Simulation summary

Nb2IrPd in No. 123 was studied in WC, where its heat of formation equals -0.46 eV atom⁻¹.
Within PBEsol, RbK2InCl4 in No. 10 is found to have a volume per atom of 31.7 Å³/atom.
Fe2CoIr6 in No. 162 was studied in r2SCAN (remark: doubtful), where its lowest q = 0 optical phonon frequency ν_opt (minus sign if imaginary) equals 90.27 cm⁻¹.
pyrite-type GeO2 was studied in r2SCAN, where its highest phonon frequency at q = 0 for the cell used in the calculation equals 715.6 cm⁻¹.
GaBP2 in No. 8 was studied in r2SCAN, where its mean clamped-ion dielectric constant equals 9.725 and its zero-frequency electronic refractive index (directional average) equals 3.119.
NbSi4GeC4 in No. 8 was studied in r2SCAN, where its mean distance between the niobium site and the 4 closest atoms equals 2.176 Å.
Fe3GaSi2 in No. 191 (biaxial ε_∥ = +1.6%, (0001) plane) was studied in TM, where its magnetic moment per atom equals 0.00 μ_B/atom.
TiNi2Si2 in I4/mmm was studied in HISS (remark: without LO-TO splitting), where its ω_max(Γ) equals 574 cm⁻¹.
Within PBEsol, LiLaS2 in R3m is found to have a heat of formation of -1.77 eV atom⁻¹.
In the lab, SiH3I (P21/c) at ambient pressure shows a volume of 19.59 Å³/atom (diffraction). Within rVV10, SiH3I in No. 31 (at a pressure of 3 GPa) is found to have a volume per atom of 15.6 Å³/atom.
Y2In3Ga3As8 in P3m1 was studied in HSE06, where its computed band gap equals 0.60 eV.
Within r²SCAN+D3(BJ)-ATM, NaBaSF in No. 129 is found to have a lowest q = 0 optical phonon frequency ν_opt (minus sign if imaginary) of 75.94 cm⁻¹, a mean clamped-ion dielectric constant of 3.456, a zero-frequency electronic refractive index (directional average) of 1.859 and a birefringence Δn (n_e − n_o) of -0.065.